DFT results

Q: What does r2SCAN+rVV10 give for NaHgAuSe2 (Pccm)?
A: The electron effective mass along [010] is 0.27 m_e, the m_e*[001] is 0.29 m_e and the electron effective mass along [100] is 0.87 m_e.

Task: estimate the r2SCAN+rVV10 result for 2H-tantalum diselenide (P6_3/mmc, hexagonal).
Answer: B/G ratio 1.70, longitudinal sound velocity 3.18 km/s, shear sound velocity 1.83 km/s, average sound velocity 2.03 km/s, Debye temp. 214 K and minimum lattice thermal conductivity 0.48 W/(m·K)
Experiment gives it a Debye temperature of 202 K (2H, calorimetric, specific heat).